First-principles data

According to DFT (PBEsol), Rh3Mg2In (space group P4/mmm) has a density of states within about 0.4 eV of the Fermi level of 0.507 states/eV per atom. At the HSE06 hybrid DFT level, a Ta atom occupying a Nb lattice site in hexagonal Nb2Mn3Al (space group P63/mmc) (1-in-12 replacement) (remark: doubtful: the cell isn't fully relaxed) shows a density of states within about 0.4 eV of the Fermi level of 0.573 states/eV per atom, a spin polarisation near the Fermi level of 9.01 %, a net spin moment of the cell of 51.59 μB and a largest spin moment on one atom of 3.928 μB. At the DFT (PBEsol) level, a neutral In vacancy (site 5 of 6) in monoclinic In3NPSb (space group Cm) (36-site supercell) shows a density of states within about 0.4 eV of the Fermi level of 0.159 states/eV per atom. At the HSE06 hybrid DFT level, a neutral Y vacancy (next to 4 Ca and 8 Y) in tetragonal CaMgY2 (space group P4mm) (32-atom cell, μi = μi(pure element)) (remark: doubtful: it includes the strain energy of another functional's geometry) shows a formation energy of 1.7 eV. According to PET-OMat-S (machine-learned potential), L12 Ni3Ge (space group Pm-3m) has a volume of 11 Å³ per atom. At the DFT (PBEsol) level, the (010) surface of CoTi2S4 (space group C2/m) (8.3 Å film) (remark: doubtful) shows a mean distance to the nearest neighbour of 2.253 Å, a distance between the film's outermost nuclei of 7.057 Å and a shortest distance between two atoms of 2.122 Å. According to r2SCAN meta-GGA, the (010) facet of monoclinic Ag2HgGeS3Te (space group Cm) (4.0 Å slab) has a computed band gap of 1.9 eV. According to rMS-RPBEl, a Tl atom occupying an In lattice site in rhombohedral InBiTe2 (space group R3m) (1-in-7 replacement) (remark: doubtful: it includes the strain energy of another functional's geometry) has a substitution energy of -0.3 eV. At the r2SCAN meta-GGA level, the (10-10) facet of hexagonal VCu2 (space group P6/mmm) (17.9 Å slab) shows a work function of 5.1 eV. At the PET-OMAD-S (machine-learned potential) level, monoclinic ordered HgSi0.25Ge0.75S (space group Cm) shows a bulk modulus of 25 GPa. According to HSE06 hybrid DFT, a neutral Mg vacancy (site 1 of 2) in rhombohedral Mg2IrCuO6 (space group R3) (40-site supercell) has a density of states within about 0.4 eV of the Fermi level of 0.378 states/eV per atom. According to DFT-LDA, a neutral interstitial O atom in tetragonal ScBiSe (space group P4/nmm) (24-atom cell, μi = μi(pure element)) (remark: doubtful: it includes the strain energy of another functional's geometry) has a formation energy of -4.3 eV. According to DFT-LDA, monoclinic KYSiS4 (space group P21) has a computed widest gap near the Fermi level of 2.638 eV and a computed gap between filled and empty levels of 2.638 eV. According to r2SCAN meta-GGA, Fe substituting for Co in Ru6CoCuAl8 (space group P4/mmm) (1 in 4) (remark: doubtful) has a net spin moment of the cell of 6.39 μB. According to HSE06 hybrid DFT, a Sr atom occupying a K lattice site in rhombohedral Rb2KAg3Sb2 (space group R-3m) (1-in-4 replacement) has a computed widest gap near the Fermi level of 1.379 eV and a computed gap between filled and empty levels of 0.000 eV. At the HISS level, the (0001) surface of Pd6Ga8Al (space group R-3) (10.3 Å film) shows a computed band gap of 0.0 eV. At the PET-OMat-S (machine-learned potential) level, neutral vanadium on the Ti site in cubic TiVFeCo (space group F-43m) (32-atom cell, μi = μi(pure element)) shows a formation energy of 0.6 eV. According to DFT-LDA, orthorhombic LaCoC2 (space group Amm2) (remark: doubtful: it includes the strain energy of another functional's geometry) has a formation energy of -0.3 eV per atom. At the r²SCAN0 level, an Er atom occupying an In lattice site in rhombohedral IGZO (InGaZnO4) (space group R3m) (1-in-4 replacement) (remark: doubtful) shows a computed widest gap near the Fermi level of 4.329 eV. In experiments on undoped InGaZnO4 (R-3m), the band gap is 3.27 eV (powder, optical gap). At the r2SCAN meta-GGA level, the (110) facet of tetragonal Ir5CoAl4 (space group P4/mmm) (6.3 Å slab) shows a magnetic moment of 0.3 μB per atom. At the PET-MAD-S 1.6 (machine-learned potential) level, Mg4Zn3HgF8 (space group R-3m) (remark: doubtful: the cell and its end members may not have kept one structure) shows an energy of mixing from MgHgF2 and MgZnF2 in the R-3m structure of -0.506 meV/atom. At the r²SCAN+SOC level, the (110) facet of orthorhombic Y2AgSe (space group Cmcm) (7.8 Å slab) shows a work function of 2.9 eV. At the OFR2 level, the neutral Ir self-interstitial in tetragonal IrAl5 (space group I4/mcm) (48-site supercell) shows a density of states within about 0.4 eV of the Fermi level of 0.277 states/eV per atom. According to r2SCAN meta-GGA, cubic Be6Mn8Si6O24SeS (space group P23) (remark: not the ground state; doubtful) has a hole mass (harmonic mean over directions) of 7.222 m_e. According to BLYP, substitutional Ca (site 2 of 2) in 4H-silver (1-in-36 replacement) (remark: doubtful) has a density of states within about 0.4 eV of the Fermi level of 0.265 states/eV per atom. At the r2SCAN meta-GGA level, a Fe atom occupying a Co lattice site in tetragonal Co2NiGa3 (space group P4/mmm) (1-in-8 replacement) shows a density of states within about 0.4 eV of the Fermi level of 0.496 states/eV per atom. According to r²SCAN+rVV10, the (11-20) facet of trigonal NiAgCu2Al6 (space group P3m1) (8.3 Å slab) has a density of states within about 0.2 eV of the Fermi level of 0.233 states/eV per atom. At the PET-OMat-S (machine-learned potential) level, a Na atom occupying a Ca lattice site in orthorhombic calcium orthostannate (Ca2SnO4) (space group Pbam) (1-in-8 replacement) shows a substitution energy of 4.3 eV. According to HSE06+D3(BJ), trigonal Sn3PtS6Se2 (space group P3m1) has a computed widest gap near the Fermi level of 0.908 eV and a computed gap between filled and empty levels of 0.908 eV. At the optB88-vdW level, the (001) facet of tetragonal MgFe4Sn6 (space group I-42m) (9.5 Å slab) shows a density of states within about 0.2 eV of the Fermi level of 0.831 states/eV per atom and a largest spin moment on one atom of 2.343 μB. According to optB88-vdW, PtAuAgZn (space group P4mm) has a density of states within about 0.2 eV of the Fermi level of 0.261 states/eV per atom and a mean Fermi velocity of 10.37 10⁵ m/s. At the r2SCAN meta-GGA level, Y2CoPdC (space group C2/m) shows a lattice constant a of 7.021 Å, a lattice constant b of 7.022 Å, a lattice constant c of 3.574 Å, a density of 6.694 g/cm³, a mean distance to the nearest neighbour of 2.319 Å and a mean distance from Pd to its 8 nearest neighbours of 3.059 Å.